As measured, KF (Fm-3m) has a = 5.344 Å (NaCl structure, 298 K). When KF in Fm-3m is calculated with DFT-r2SCAN, the lattice parameter a is 5.330 Å. When TbMnO3 (Pnma) is measured, the highest zone-centre phonon is 644.4 cm⁻¹ (orthorhombic perovskite, single crystal, 300 K, far-infrared reflectivity). We ran optB86b-vdW on the terbium manganese oxide TbMnO₃ in Pnma (remark: without LO-TO splitting) and found that its maximum zone-center phonon frequency (no LO-TO splitting) is 629 1/cm. We ran r2SCANh on monoclinic Al₂Mo₃O₁₂ and found that its calculated band gap is 5.19 eV. In experiments on Cu2Sb (P4/nmm), a = 4, c = 6.1 Å (Cu2Sb type). We ran MS2 on cuprostibite (Cu₂Sb) and found that its lattice parameter a is 3.955 Å and its cell length c is 6.050 Å. As measured, Mg2Si (Fm-3m) has a shear modulus of 47.6 GPa (Voigt average from measured stiffnesses), a Young's modulus of 120 GPa (antifluorite), a Poisson's ratio of 0.18, a C11 of 121 GPa and a C12 of 22 GPa (single crystal, 298 K, adiabatic). We ran DFT-r2SCAN on cubic Mg₂Si and found that its isotropic shear modulus is 51.8 GPa, its E_iso is 120 GPa, its effective isotropic Poisson ratio is 0.161, its elastic stiffness c11 is 130 GPa, its elastic stiffness c12 is 23.9 GPa and its elastic stiffness c13 is 23.9 GPa. We ran DFT-r2SCAN on the potassium molybdenum oxide K₂Mo₃O₁₀ in C2/c and found that its electronic contribution to the dielectric constant is 3.15. We ran optB88-vdW on the rubidium copper chloride Rb₂CuCl₄ in Cmce and found that its elastic stiffness c33 is 31.4 GPa, its elastic stiffness c44 is 14.5 GPa and its elastic stiffness c66 is 4.1 GPa. We ran r2SCAN0 on hauerite (MnS₂) (remark: in its own antiferromagnetic order) and found that its magnetization M is 0.00 μB/atom. We ran r2SCAN0 on the Gd-In compound GdIn₃ in Pm3̄m and found that its mean atomic volume is 24.8 Å³ per atom. We ran AM05 on the iron germanide Fe₂Ge₃ in P4̄c2 and found that its longitudinal sound speed cl is 5.97 km s⁻¹, its transverse sound speed cT is 3.33 km s⁻¹ and its Debye temperature is 467 K. As measured, ScRh3 (Pm-3m) has a formation enthalpy of -206.8 kJ/mol (powder, direct synthesis calorimetry). When the Sc-Rh compound ScRh₃ in Pm3̄m is calculated with RPBE, the ΔEf is -0.59 eV atom⁻¹. In experiments on Ca3Al2Si3O12 (Ia-3d), a = 11.89 Å (grossular). We ran DFT-HSE06 on grossular (Ca₃Al₂Si₃O₁₂) and found that its lattice parameter a is 11.849 Å.